Calculated properties

LaSc2Ga3 (space group P4/mmm), +1.6% biaxial strain in the (001) plane / PET-OMAD-S (machine-learned potential) / volume 20.5 Å³ per atom
BaO6PbW (space group P312), 6 GPa / r2SCAN meta-GGA / volume 15.3 Å³ per atom
Sb2S3 (space group P21/c), +1.6% biaxial strain in the (010) plane / rVV10 / volume 27.2 Å³ per atom [lab value: unstrained Sb2S3 (Pnma): volume 24.37 Å³/atom (diffraction)]
Sr3Zn (space group P4/mmm) / HSE06 hybrid DFT / volume 43.0 Å³ per atom
CuSr (space group R-3m) / DFT (PBEsol) / volume 29.9 Å³ per atom
Cl6CsInNa2 (space group R3) / PET-OMat-S (machine-learned potential) / volume 30.3 Å³ per atom
Bi2S2Se (space group Immm) / DFT-LDA / volume 28.6 Å³ per atom
Mg4MoO10Te (space group Amm2) / r2SCAN meta-GGA / volume 12.0 Å³ per atom
CdNScY2 (space group P4/mmm) / DFT (PBEsol) / volume 20.2 Å³ per atom
Ba2GeO4 (space group I4/mmm), +1% strain applied along the [001] axis / MACE-MPA-0 (machine-learned potential) / volume 15.5 Å³ per atom
SrMg2Sn2 (space group I4/mmm), +2.4% uniaxial strain along [110] / r2SCAN meta-GGA / volume 28.4 Å³ per atom
chalcopyrite-type Sb2SnZn / DFT-LDA / volume 30.1 Å³ per atom
Ag7Ir (space group Fm-3m), +3% equibiaxial strain in (001) / CHGNet 0.3.0 (machine-learned potential) / volume 17.6 Å³ per atom
LaNaS2 (space group R-3m) / PBEsol+D3(BJ) / volume 23.5 Å³ per atom
Ag2Ga2S3Te (space group C2), -1.5% equibiaxial strain in (010) / r2SCAN meta-GGA / volume 23.3 Å³ per atom
GeHgLi2S2Te2 (space group C2) / PBEsol+D3(BJ) / volume 23.9 Å³ per atom